Within r2SCAN+U, RbCo(SO4)2 (C2/m) is found to have a calculated least direct gap of 1.28 eV. TaNb12Al3 (Pmmm) was studied in r2SCAN, where its mean Bader basin volume (Ta) equals 19.9 Å³, its mean Bader basin volume (Nb) equals 17.9 Å³ and its mean Bader basin volume (Al) equals 15.9 Å³. Measurements on FePO4 (Pnma) find an ordered moment of 4.15 μB (for Fe, at 2 K, by neutron diffraction, on a powder). FePO4 (C2221) was studied in HSE06, where its sizes of the largest moments within atomic spheres (Fe) equals 3.89 μB and its sizes of the largest moments within atomic spheres (O) equals 0.12 μB. Within r2SCAN, AuCuN₂Ti₄ (#187) is found to have a mean interband ε2 from 800 to 2500 nm of 46. BRh₃Sb (#2) was studied in r2SCAN, where its absorption of a small sphere in water (400 to 700 nm) equals 15 μm²/μm³ and its absorption of a small sphere in water (700 to 1350 nm) equals 4.3 μm²/μm³. Al₄Ba₃F₄O₁₆Sr₉ (#89) was studied in r2SCAN, where its volume equals 14.7 Å³/atom. Within r2SCAN, Au₃Mg₃Zn₂ (#71) is found to have an absorption of a small sphere in water (400 to 700 nm) of 11 μm²/μm³ and an absorption of a small sphere in water (700 to 1350 nm) of 1.8 μm²/μm³. Within r2SCAN, ErPt₂Si (#62) is found to have a unscreened plasma energy of free electrons of 2.98 eV, a least unscreened plasma energy over polarisations of 2.40 eV, a lowest plasmon of 18.54 eV, a sunlight absorbed by an opaque piece of 49 %, a daylight through a 10 nm film of 23 % and a width of hyperbolic range of 0.00 eV. TaCrNi6 (Pmm2) was studied in r2SCAN, where its magnetic moment equals 0.00 μB/atom. Within r2SCAN, KLa₂O₆Os (#14) is found to have a quadrupole coupling size (La) of 85.3 MHz and a highest NQR line (La) of 17.1 MHz. Within r2SCAN+rVV10, Ba2NiAs3 (Fmmm) is found to have a volume of 26.3 Å³/atom. Cs3Cu3As2 (R-3m) was studied in HSE06, where its calculated band gap equals 2.02 eV. Within r2SCAN, Ag₉Pd₃Sr (#12) is found to have a mean Bader basin volume (Sr) of 18.8 Å³, a mean Bader basin volume (Pd) of 18.2 Å³ and a mean Bader basin volume (Ag) of 18.7 Å³. Within r2SCAN+rVV10, Br₂H₂HgSe (#36) is found to have an electrons per atom (filled shells, Hg 5d) of 10, a band centre from the valence band top (filled shells, Hg 5d) of -5.72 eV, an electrons per atom (filled shells, H 1s) of 0.6, a band centre from the valence band top (filled shells, H 1s) of -4.90 eV, an electrons per atom (filled shells, Se 4p) of 4.2 and a band centre from the valence band top (filled shells, Se 4p) of -3.42 eV. F₆FePa (#71) was studied in HSE06, where its calculated least direct gap equals 3.62 eV. Pt5CuZn4 (P4/mmm) was studied in r2SCAN, where its states at Fermi level with spin-orbit coupling equals 0.27 per eV per atom and its cohesive energy with spin-orbit coupling equals 4.06 eV/atom. Al₄IrPdSr₂ (#38) was studied in r2SCAN, where its mean Bader basin volume (Sr) equals 20.5 Å³, its mean Bader basin volume (Ir) equals 41.5 Å³, its mean Bader basin volume (Pd) equals 34.6 Å³ and its mean Bader basin volume (Al) equals 15.4 Å³. Cl₆Cs₂MgZn (#166) was studied in r2SCAN with spin–orbit coupling, where its valence spin splitting equals 0.00 meV, its valence spin splitting coefficient α equals 0.00 eV Å, its conduction spin splitting equals 0.00 meV and its conduction spin splitting coefficient α equals 0.00 eV Å. Within r2SCAN+rVV10, Ba₄BrClSe₂ (#10) is found to have an electrons per atom (filled shells, Ba 5p) of 5.9, a band centre from the Fermi level (filled shells, Ba 5p) of -14.95 eV, an electrons per atom (filled shells, Se 4p) of 5.4, a band centre from the Fermi level (filled shells, Se 4p) of -3.96 eV, an electrons per atom (filled shells, Br 4p) of 5.7 and a band centre from the Fermi level (filled shells, Br 4p) of -6.39 eV. Within r2SCAN, CrRu₅Ta₆ (#65) is found to have a formation energy of -0.33 eV/atom. Within r2SCAN+rVV10, Y3Bi2P (P-3m1) is found to have a calculated band gap with spin-orbit coupling of 0.00 eV. AuRbSe₂Zn (#67) was studied in HSE06, where its calculated least direct gap equals 2.43 eV, its calculated band gap with spin-orbit coupling equals 2.35 eV and its calculated least direct gap with spin-orbit coupling equals 2.35 eV. Within r2SCAN, Al₅Ba₅Pb (#187) is found to have a formation energy of -0.44 eV/atom. BiCs (#14) was studied in HSE06, where its calculated least direct gap equals 0.71 eV, its calculated band gap with spin-orbit coupling equals 0.51 eV and its calculated least direct gap with spin-orbit coupling equals 0.56 eV.